Calculated properties

According to DFT (PBE), tetragonal perovskite PTO (remark: without LO-TO splitting) has a highest optical phonon frequency at Γ of 749 cm⁻¹. Measurements on PbTiO3 (P4mm) find a highest zone-centre phonon of 626.8 cm⁻¹ (tetragonal perovskite, ceramic, 300 K, unpolarised Raman). At the DFT (PBEsol) level, orthorhombic Cd3 Mg4 O7 (space group Imm2) (-0.5% [010] uniaxial strain) shows an electron effective mass of 0.24 m₀. According to PET-OMat-S+D3(BJ) (machine-learned potential), rhombohedral boron phosphide (BP) (space group R-3m) has a C44 of 139.6 GPa, a Poisson's ratio (Hill) of 0.137, a hardness (Vickers, empirical estimate) of 23.49 GPa, a polycrystalline longitudinal sound velocity of 11.05 km/s, a transverse wave speed cT in a polycrystalline solid of 7.168 km/s and an elastic-constant Debye temperature TD of 1038 K. In the lab, BP (F-43m) shows a Poisson's ratio of 0.19, a Vickers hardness of 33 GPa (indentation) and a Debye temperature of 985 K. At the r2SCAN+rVV10 level, tetragonal Au1 Bi1 (space group P4/nmm) (fixed InBi cell) shows an electronic density of states near the Fermi level (within about 0.4 eV) of 0.714 states/eV per atom and a Γ-point frequency of the computational cell's topmost phonon branch of 97.86 cm⁻¹. At the GLLB-SC level, trigonal C5 Si3 Ti2 (space group P3m1) (remark: doubtful) shows a hole eff. mass (directional harmonic avg.) of 0.809 m₀. According to DFT (PBEsol), trigonal Mg4 O8 Si1 Sn1 (space group P3m1) (+0.5% [0001] uniaxial strain) has a volume per atom of 11 A^3/atom. According to GLLB-SC, Ge3HfO8 (space group Immm) (-1.5% uniaxial strain along [010]) has a hole eff. mass (directional harmonic avg.) of 1.930 m₀. At the SevenNet-0 (machine-learned potential) level, monoclinic Bi1 Na6 O8 Sb1 (space group P2) (biaxially strained by -3% in the (100) plane) shows an energy relative to the unstrained structure of 9.871 meV atom⁻¹ and an average in-plane normal stress (+ tensile, − compressive) of -4.201 GPa.